Calculated properties

Calculations on ordered W$_{0.5}$Mo$_{0.5}$S$_{2}$ [#8] with HSE06@PBE yield a calculated band gap of 1.33 eV. As measured, W0.5Mo0.5S2 (alloy, P63/mmc) has a band gap of 1.4 eV (photoluminescence at ambient conditions).
With LDA, we obtain for the (100) facet of scandium indium telluride ScIn$_{3}$Te$_{4}$ [#121] (8.3 Å film) a calculated band gap of 0.60 eV.
With HSE, we obtain for Al1 As2 B3 P2 (11$\bar{2}$0) [#160] (8.5 Å film) a calculated band gap of 1.11 eV.
Calculations on ordered Ga$_{0.8}$Al$_{0.2}$P (11$\bar{2}$0) [#160] (7.7 Å film) with HSE yield a calculated band gap of 1.92 eV.
Calculations on a two-dimensional structure of ordered In$_{0.5}$Ga$_{0.5}$S$_{0.5}$Se$_{0.5}$ [#160] (3 layers) with HSE06@PBE yield a calculated band gap of 1.52 eV.
Calculations on silicon(IV) oxide (110) [#20] (4.3 Å film) with PBE0@PBE yield a calculated band gap of 8.26 eV. In experiments on bulk SiO2 (amorphous, fused silica), the band gap is 9.0 eV (298 K).
With GGA-PBE, we obtain for LiMnS2 [R-3m] (remark: not the ground state) a calculated band gap of 0.00 eV.
With HSE06@PBE, we obtain for S1 Se1 W1 [#160] a calculated band gap of 1.24 eV. Measurements on S1 Se1 W1 (R3m) find an optical gap of 1.77 eV (film, 1 layer, 295 K, micro-photoluminescence peak).